DFT results

## Sn$_{2}$TiS$_{3}$Se$_{3}$ in No. 156
r2SCAN+D3(BJ) results
directional harmonic mean hole mass ⟨1/m$_{h}$*⟩⁻¹: 0.222 mₑ

## intermetallic Fe$_{2}$Pd$_{4}$CuPt in No. 65, external pressure of 4 GPa
AM05 results
magnetization M: 1.0 μB per atom

## silver tin antimonide Ag$_{4}$SnSb in No. 123, biaxial ε$_{∥}$ = +0.5%, (110) plane
PET-MAD-S 1.6 (machine-learned potential) results
lowest optical phonon frequency at Γ (imaginary shown as negative): 41.43 cm-1

## scandium zinc gallium selenide ScZn$_{3}$GaSe$_{6}$ in No. 160
HSE06+D3(BJ) results
volume per atom: 23 A^3/atom

## potassium zinc tin telluride K$_{2}$ZnSnTe$_{4}$ in No. 121
r2SCAN results
remark: doubtful
average high-frequency dielectric constant: 6.947
n$_{avg}$ (long-wavelength limit, mean over directions): 2.636

## intermetallic ZrZnIn$_{2}$ in No. 123
LDA results
density of states within about 0.4 eV of the Fermi energy: 0.310 states/eV per atom

## beta-molybdenum monoboride in No. 63, biaxial ε$_{∥}$ = +1.6%, (001) plane
MACE-MPA-0 (machine-learned potential) results
remark: without LO-TO splitting
ω$_{max}$(Γ): 679 cm-1

## scandium zirconium zinc nitride Sc$_{2}$ZrZnN in No. 123
PBEsol results
B$_{0}$: 128 GPa

## ordered KTa$_{0.5}$Nb$_{2.5}$O$_{8}$ in No. 1
SevenNet-0 (machine-learned potential) results
ΔE$_{f}$: -2.6 eV/atom

## CrMn2Ni in P4/mmm
optB88-vdW results
remark: doubtful: it includes the strain energy of another functional's geometry
ΔE$_{f}$: 0.1 eV/atom

## Al5P3As2 in R3m
HSE06 results
computed bandgap energy: 1.9 eV

## ordered Mg$_{1.5}$Cd$_{0.5}$BeTe$_{3}$ in No. 8
PET-OMat-S (machine-learned potential) results
volume per atom: 30 A^3/atom

## Ga4N3As in P3m1, +1.5% biaxial strain in the (10-10) plane
r2SCAN results
remark: doubtful
strain energy: 4.404 meV per atom

## Ba$_{3}$BSbO$_{3}$ in No. 194
r2SCAN results
remark: doubtful
directional harmonic mean hole mass ⟨1/m$_{h}$*⟩⁻¹: 0.701 mₑ

## intermetallic IrNiCuAl$_{3}$ in No. 99
HSE06 results
density of states within about 0.2 eV of the Fermi energy: 0.137 states/eV per atom

## Al4SiC4 in P63mc
DD-PBE0 results
computed bandgap energy: 2.0 eV
experimental value: band gap = 2.5 eV (hexagonal wurtzite-type Al4SiC4, phase modulated spectroscopic ellipsometry)